{"formula": "ordered In0.6Al0.4P0.2Sb0.8", "sg": "R3m", "xc": "DFT (r2SCAN)", "average volume per atom [A^3/atom]": 30.9}
{"formula": "Ca3Mg", "sg": "Pm-3m", "xc": "PET-OMat-S (machine-learned potential)", "lowest Γ-point phonon frequency excluding acoustic modes (imaginary reported as negative) [cm^-1]": 122.0}
{"formula": "Cd2O2PbS2Sr", "sg": "P3m1", "xc": "rVV10", "average volume per atom [A^3/atom]": 22.2}
{"formula": "intermetallic Li3CeBi2", "sg": "P-3m1", "case": "(10-10) plane strained biaxially by -1.5%", "xc": "PET-OMat-S (machine-learned potential)", "average volume per atom [A^3/atom]": 23.7, "lab value": "unstrained Li3CeBi2 (P-3m1): volume 23.63 Å³/atom (200 K, diffraction)"}
{"formula": "intermetallic Pt3Cu2", "sg": "R-3m", "xc": "optB86b-vdW", "formation energy per atom [eV per atom]": -0.12}
{"formula": "SnVS4 (tin vanadium sulfide)", "sg": "R3m", "xc": "r²SCAN+rVV10", "total magnetic moment per atom [Bohr magnetons per atom]": 0.17}
{"formula": "LiMgH3 (lithium magnesium hydride)", "sg": "R3c", "xc": "MACE-MPA-0 (machine-learned potential)", "formation energy per atom [eV per atom]": -0.33}
{"formula": "InZn3GaSe6", "sg": "R3m", "xc": "HSE06+D3(BJ)", "calculated direct gap Eg,dir [eV]": 0.462, "hole effective mass mh* harmonically averaged over directions [mₑ]": 0.278}
{"formula": "ordered ScAuSn0.75Ge0.25", "sg": "P-43m", "xc": "PET-OMat-S (machine-learned potential)", "formation energy per atom [eV per atom]": -0.74}
{"formula": "SrIr2Si2 (strontium iridium silicide)", "sg": "I4/mmm", "xc": "DFT (PBEsol)", "K0 [GPa]": 126}
{"formula": "CCuNb2S2", "sg": "P3m1", "case": "(11-20) plane strained biaxially by -1.5%", "xc": "DFT (r2SCAN)", "density of electronic states g(E) within roughly 0.2 eV on either side of the Fermi level [states/eV per atom]": 0.240, "strain energy [meV/atom]": 6.867, "⟨σ∥⟩ (tension positive) [GPa]": -5.011}
{"formula": "TiBr2 (titanium bromide)", "sg": "R3m", "case": "using the TiCl2 cell parameters", "xc": "HSE06+D3", "lowest Γ-point phonon frequency excluding acoustic modes (imaginary reported as negative) [cm^-1]": 145.0}